Calculated properties

CuAu-ordered CuInS2 (P-4m2), -2% uniaxial strain along [100]; PET-OMAD-S (machine-learned potential) (remark: without LO-TO splitting); highest phonon wavenumber at q = 0 (without LO–TO splitting) 302 1/cm [observed: unstrained CuInS2 (I-42d): highest zone-centre phonon 328 cm⁻¹ (infrared spectroscopy)]
WTi2VSi4 (Pmm2); SevenNet-l3i5 (machine-learned potential) (remark: doubtful: it relaxed to a cell whose proportions differ from the given one's by over 8%); lowest Γ-point phonon frequency excluding acoustic modes (imaginary reported as negative) 113.4 1/cm
SnCdSeTe (P4/mmm); AM05; mean density of states in a window of roughly ±0.2 eV centred on E_F 0.225 states/eV per atom; average Fermi velocity 6.727 10⁵ m/s
Pb3ZrTi2O9 (Pmm2), -0.75% uniaxial strain along [100]; PBEsol; elastic strain energy 0.352 meV/atom; tension-positive uniaxial stress -1.071 GPa